Computed values

- As1 I1 Mg2 in R3m, #160, neutral missing As atom, 28-atom cell: PBE+D3(BJ) (remark: doubtful: the moment doesn't fit the electron count, so bands are partly filled on this k-mesh) total magnetic moment per cell 0.750 μ_B, largest local magnetic moment (spin contribution) 0.027 μ_B
- β-InSe, 2D slab, 3 layers: PET-OMAD-S+D3(BJ) (machine-learned potential) cleavage energy Ecl 0.5 J m-2
- wurtzite ZnO in P63mc: LDA V/N 12 Å3/atom; vs experiment: volume 11.80 Å³/atom (diffraction)
- Ge in Ia-3: LDA V/N 21 Å3/atom; vs experiment: Ge (Fd-3m): volume 22.63 Å³/atom (diffraction)
- O4 Si1 Zr1(110) surface in I4_1/amd, #141, 7.0 Å film: rigid-ion Morse (force field) γ_surf 2.3 J m-2
- Cu(110) surface, 6.3 Å film: PBEsol (remark: doubtful) density of states within about 0.2 eV of the Fermi energy 0.283 states/eV per atom
- Cs1 I3 in Pnma, #62: r2SCAN unit-cell parameter a 11.14 Å, unit cell dimension b 6.973 Å, c 10.30 Å, crystal density 4.264 g cm⁻³, average nearest-neighbor distance 3.158 Å, minimum distance between any two atoms 2.886 Å; vs experiment: a = 11.09, b = 6.86, c = 9.98 Å (diffraction, on the paper's own axes), density 4.47 g/cm³
- zinc-blende Si0.5Ge0.5(110) surface in F-43m, #216, 9.8 Å film, hydrogen-capped: r2SCAN+rVV10 E_vac − E_VBM 4.7 eV
- rhombohedral KNbO3 in R3m, Ru substituting for Nb, 1 in 7: PW91 theoretical ε(lowest unoccupied) − ε(highest occupied) 0.748 eV
- Cs2IBr in P4/mmm: AM05 alloy formation enthalpy from the Pm-3m parent compounds CsBr and CsI 15.42 meV atom⁻¹
- Re1 Se4 W1 in Cm, #8, 2D slab, 1 layer: PBE+D3(BJ) cleavage energy Ecl 0.6 J m-2
- ordered Mg0.75Zn0.25S in P-43m, #215: WC enthalpy of formation -1.3 eV atom⁻¹
- GeSe, Al substituting for Ge in a sheet, under +0.75% of biaxial strain in its plane, 1 in 16: PBE workfunction 4.6 eV
- O2 Pb1 Sn1 in P4mm, #99, 2D slab, 2 layers: LDA (remark: doubtful) E_vac − E_VBM 5.7 eV
- MoReS3Se in Pmn21, sheet, 1 layer: LDA (remark: doubtful) workfunction 4.5 eV
- ordered W0.5Mo0.5S0.5Se1.5 in P3m1, #156, neutral missing Se atom (site 3 of 3), 24-atom cell: PBE0 theoretical largest energy gap near the Fermi level 1.175 eV, theoretical ε(lowest unoccupied) − ε(highest occupied) 1.175 eV
- In2 N1 P1, slab model of the (100) surface, about 8 Å thick (on the ordered crystal's own axes): HSEsol electron affinity (EA) 4.3 eV
- LiCNS in P63mc, O substituting for N, 25% O: PBEsol total magnetic moment per cell 1 μ_B, largest local magnetic moment (spin contribution) 0.153 μ_B
- beta-Ge3N4(0001) surface, 4.6 Å film: PBEsol γ_surf 2.2 J m-2
- As1 Li3 in Pm-3m, #221: PBEsol theoretical energy band gap 0.0 eV
- B2 Mn1 in P6/mmm, #191, neutral missing Mn atom, 24-atom cell, B-rich: PBE (remark: doubtful: it includes the strain energy of another functional's geometry) ΔEf 0.3 eV
- LaLuY2O6 in Cm: r2SCAN (remark: doubtful) hole effective mass (harmonic mean over directions) 1.201 m0
- ordered GeS0.5Se0.5 in P2_1/m, #11, 2D slab, 2 layers: LDA electron affinity (EA) 3.9 eV
- NaAlSi in Cmme, Cu substituting for Si, under -1% of biaxial strain in the (110) plane, 1 in 8: PBE ΔE_sub 0.7 eV
- Bi1 Br1 Cd1 S2(100) surface in C2/m, #12, 6.6 Å film: HSE06@PBE theoretical energy band gap 1.8 eV
- ordered KBr0.5Cl0.5 in P4/mmm, #123, neutral Li interstitial, 32-atom cell, from the pure elements: PET-OMat-S+D3(BJ) (machine-learned potential) ΔEf 0.4 eV
- IrCo4 in C2/m: SevenNet-l3i5 (machine-learned potential) lowest optical-branch frequency at the BZ center (negative for an imaginary mode) 86.55 cm^-1
- vacancy-ordered double perovskite Cs2HfCl6(111) surface, 11.9 Å film: r2SCAN (remark: doubtful: it includes the strain energy of another functional's geometry) γ_surf 0.1 J m-2
- ordered Hf0.5Zr0.5S2(100) surface in I-4m2, #119, 5.1 Å film: HSE06@PBE theoretical minimum direct energy gap 2.682 eV
- hexagonal Gd2O3 in P-3m1: LDA magnetization M 2.8 μB per atom
- 1T-PtSe2, 2D slab, 1 layer: r2SCAN E_vac − E_VBM 5.9 eV
- P-AuBr: r2SCAN+D3(BJ) V/N 27 Å3/atom; vs experiment: volume 28.02 Å³/atom (diffraction)